First-principles data

Formula, Symmetry, Case, Method, Mean atomic volume [Å^3/atom], experiment
cubic LaAlO3, Pm-3m, -1% biaxial strain in the (111) plane, DFT (PBE), 11.0, unstrained LaAlO3 (Pm-3m): volume 11.11 Å³/atom (diffraction)
orthorhombic Ag3Sn, -, -, PET-OMat-S (machine-learned potential), 19.5, volume 18.49 Å³/atom (diffraction)
hexagonal diamond Sn, P63/mmc, -, DFT (PBE), 36.7, Sn (I41/amd): volume 27.05 Å³/atom (diffraction)
CsLuScCAs, "P4mm, tetragonal", -, DFT (PBEsol), 30.2, -
HfPtSe2Te2, "P2/m, monoclinic", -, rVV10, 27.4, -
CoNiGeSi, "P4mm, tetragonal", -, PET-OMat-S (machine-learned potential), 12.3, -
Lu2GeSiO7, Pm, -, DFT (PBE), 12.9, -
Sn4SeTe3, "P4/mmm, tetragonal", -, MACE-MPA-0 (machine-learned potential), 31.5, -
SbBN2, "P-6m2, hexagonal", -, rVV10, 12.6, -
PbSi7C8, "R3m, rhombohedral", under biaxial strain of +1% in the (0001) plane, PET-OMat-S (machine-learned potential), 11.6, -
Pb3SSe2, P-3m1, -, DFT-LDA, 26.1, -
Co7Ni, "Pmm2, orthorhombic", -, DFT (r2SCAN), 10.6, -
Sc2InN3, "C2/m, monoclinic", -, SevenNet-0 (machine-learned potential), 11.9, -
CuSnO2, "P4/nmm, tetragonal", -, rev-vdW-DF2, 14.7, -
GeSi2N4, "P2_1/m, monoclinic", under biaxial strain of -2% in the (001) plane, DFT (PBEsol), 10.9, -
2H-tungsten disulfide, -, -, DFT-LDA, 16.9, volume 17.68 Å³/atom (diffraction)
PbCdTe2, "Cm, monoclinic", -, DFT (PBEsol), 30.0, -
LiNbO3-type zinc metagermanate, -, -, DFT (PBEsol), 9.6, -
Pb5C3Ge2, "P3m1, trigonal", -, rev-vdW-DF2, 23.4, -
FeMoAs2, "Pmn2_1, orthorhombic", under biaxial strain of -3% in the (100) plane, PET-OMat-S (machine-learned potential), 15.1, -
pseudobrookite magnesium dititanate, -, under biaxial strain of -2% in the (001) plane, GFN1-xTB (tight binding), 9.7, unstrained MgTi2O5 (Cmcm): volume 11.37 Å³/atom (diffraction)
Sn2Hf2S7Se, "P3m1, trigonal", -, PET-OMat-S+D3(BJ) (machine-learned potential), 22.5, -
lithium borocarbide, "P6_3/mmc, hexagonal", -, DFT (PBE), 7.7, -
Al4AsSb3, "R3m, rhombohedral", under biaxial strain of +2% in the (0001) plane, DFT (PBE), 29.5, -